Calculated properties

Q: What does DFT-PBEsol give for the (0001) surface of Nb2Ru9Ta (P-3m1) (6.7 Å film)?
A: The mean nearest-neighbour distance is 2.649 angstrom, the slab thickness between the outermost nuclei is 4.308 angstrom and the separation of the closest pair of atoms is 2.629 angstrom.

Task: estimate the DFT (r2SCAN) result for Rb2NaFeF6 (Fm-3m).
Answer: maximum site-projected spin moment 4.260 μ_B

Q: What does DFT-PBEsol give for neutral antisite Nb on the Ta sublattice (Nb_Ta) in K2NbO6Ta (P4/mmm) (40-atom cell, from the pure elements)?
A: The defect formation enthalpy ΔHf is 0.61 eV.

Task: estimate the DFT-PBEsol result for the neutral Cl vacancy (V_Cl) in ordered CsCl0.5Br0.5 (P4/mmm) (under +1.2% of biaxial strain in the (001) plane, 32-atom cell).
Answer: net spin magnetisation per cell 1 μ_B and maximum site-projected spin moment 0.017 μ_B

Q: What does SevenNet-0 (machine-learned potential) give for the neutral Nb vacancy (V_Nb) in C2NbW (P-6m2) (32-atom cell, from the pure elements)?
A: The defect formation enthalpy ΔHf is 3.11 eV.

Task: estimate the DFT (r2SCAN) result for the (100) surface of Ge3IrLa (I4mm) (4.5 Å film).
Answer: computed E_gap 0.00 eV
When bulk Ge3IrLa (I4mm) is measured, the band gap is 0 eV (a metal, no gap).

Task: estimate the DFT (LDA) result for the (010) surface of MnCoSi (Pnma) (3.5 Å film).
Answer: D(E) averaged from about 0.2 eV below to about 0.2 eV above EF 0.826 states/eV per atom, spin polarisation in the vicinity of the Fermi level -0.78 % and maximum site-projected spin moment 2.647 μ_B

Q: What does r2SCAN+rVV10 give for AsGa2I (Cm)?
A: The computed E_gap is 0.00 eV.

Task: estimate the DFT-PBE result for neutral antisite Si on the N sublattice (Si_N) in willemite-II silicon nitride (28-atom cell).
Answer: net spin magnetisation per cell 1 μ_B and maximum site-projected spin moment 0.172 μ_B

Q: What does DFT-PBE give for Hf2O8SiSn (I-4m2)?
A: The lattice parameter a is 6.747 angstrom, the lattice parameter c is 6.417 angstrom, the theoretical density is 7.183 g/cm3, the mean nearest-neighbour distance is 1.852 angstrom and the Si–neighbour distance averaged over the 4 closest atoms is 1.659 angstrom.

Task: estimate the DFT-PBE result for a two-dimensional crystal of InTe (indium monotelluride) (R3m) (2 layers).
Answer: computed E_gap 0.98 eV
In the lab, InTe (P63/mmc) shows a band gap of 1.8 eV (film, 2 layers, scanning tunnelling spectroscopy).

Task: estimate the DFT-PBE result for Cu2LaSn2 (P4/nmm).
Answer: mean atomic volume 21.9 A^3/atom
Experiment gives Cu2LaSn2 (P4/nmm) a volume of 20.94 Å³/atom (diffraction).

Q: What does DFT (LDA) give for the (0001) surface of ilmenite-type ZnSnO3 (R-3) (14.3 Å film)?
A: The EA is 5.64 eV.

Task: estimate the DFT (LDA) result for the neutral Cd vacancy (V_Cd) in wurtzite cadmium sulfide (36-atom cell) (remark: doubtful: the moment doesn't fit the electron count, so bands are partly filled on this k-mesh).
Answer: net spin magnetisation per cell 0.500 μ_B and maximum site-projected spin moment 0.120 μ_B

Q: What does rev-vdW-DF2 give for a sheet of Ge2PBr (Pmn21) (1 layer)?
A: The mean nearest-neighbour distance is 2.500 angstrom, the distance between the outermost atomic planes is 8.607 angstrom, the lattice parameter a is 3.757 angstrom and the b-axis lattice constant is 4.505 angstrom.

Task: estimate the DFT-PBEsol result for the (110) surface of CHfN2Ti2 (I4/mmm) (8.9 Å film) (remark: doubtful: it includes the strain energy of another functional's geometry).
Answer: surface energy γ 1.52 J m⁻²

Task: estimate the r2SCAN+rVV10 result for a two-dimensional crystal of PbSe2SnTe (R3m) (1 layer).
Answer: D(E) averaged from about 0.2 eV below to about 0.2 eV above EF 0.341 states/eV per atom

Q: What does HSE06@PBE give for TlSe-type thallium indium diselenide?
A: The computed E_gap is 0.91 eV.
When it is measured, the band gap is 1.12 eV (thermal gap from electrical transport).

Task: estimate the DFT-PBEsol result for Ge at the Si position (Ge_Si) in N2OSiTi (Cc) (1 in 6).
Answer: lattice parameter a 9.584 angstrom, b-axis lattice constant 5.839 angstrom, lattice parameter c 5.108 angstrom, mean distance between the dopant and its 4 nearest neighbours 1.814 angstrom and volume change per atom 1.423 %

Q: What does DFT (r2SCAN) give for neutral Li at an interstitial site (Li_i) in Ge3N8Si2Sn (Imm2) (28-atom cell, from the pure elements)?
A: The defect formation enthalpy ΔHf is 3.16 eV.

Q: What does DFT-PBE give for the (110) surface of GeHfTe4 (Cmc21) (3.8 Å film)?
A: The ionization energy is 5.03 eV.

Q: What does rVV10 give for a two-dimensional crystal of ordered Sn0.5Ge0.5F2 (P21) (2 layers) (remark: doubtful)?
A: The electron effective mass is 0.89 mₑ.

Task: estimate the MACE-MPA-0 (machine-learned potential) result for Al2Ni (P-3m1).
Answer: formation energy from the elements -0.31 eV atom⁻¹

Task: estimate the DFT-PBEsol result for neutral antisite Si on the C sublattice (Si_C) in CSi7 (P1) (under -0.75% of biaxial strain in the (001) plane (on the ordered crystal's own axes), 32-atom cell).
Answer: D(E) averaged from about 0.4 eV below to about 0.4 eV above EF 0.079 states/eV per atom

Q: What does DFT-PBE give for Cr substituting for Ni in K2NiF4 (I4/mmm) (1 in 4)?
A: The substitution energy is -1.86 eV.

Q: What does DFT (LDA) give for the neutral Sn vacancy (V_Sn) (site 1 of 2) in ordered Sn0.25Si0.25Ge0.5 (R3m) (32-atom cell, from the pure elements)?
A: The defect formation enthalpy ΔHf is 1.80 eV.

Task: estimate the DFT-PBE result for the (100) surface of HfTe8W (P422) (6.6 Å film).
Answer: D(E) averaged from about 0.2 eV below to about 0.2 eV above EF 0.731 states/eV per atom

Task: estimate the DFT-PBEsol result for the (11-20) surface of Bi4Te2Se (R-3m) (4.4 Å film).
Answer: electron work function 3.91 eV

Task: estimate the DFT (r2SCAN) result for a neutral native Rb interstitial (Rb_i) in Br2Cl3Cs3IRb3 (Cmm2) (36-atom cell, from the pure elements) (remark: doubtful: it includes the strain energy of another functional's geometry).
Answer: defect formation enthalpy ΔHf 3.79 eV

Q: What does DFT-PBEsol give for neutral antisite Ge on the Si sublattice (Ge_Si) in 2H-Si0.5Ge0.5 (36-atom cell, Ge-rich) (remark: doubtful: it includes the strain energy of another functional's geometry)?
A: The defect formation enthalpy ΔHf is 0.05 eV.

Q: What does DFT (r2SCAN) give for neutral antisite Hf on the Ti sublattice (Hf_Ti) in HfMo2Si4Ti (Pm) (32-atom cell)?
A: The average outward relaxation of the first-neighbor shell around the defect is 0.070 angstrom.

Task: estimate the PET-OMAD-S (machine-learned potential) result for ordered Ga0.25Al0.75N (Pm).
Answer: formation energy from the elements -1.27 eV atom⁻¹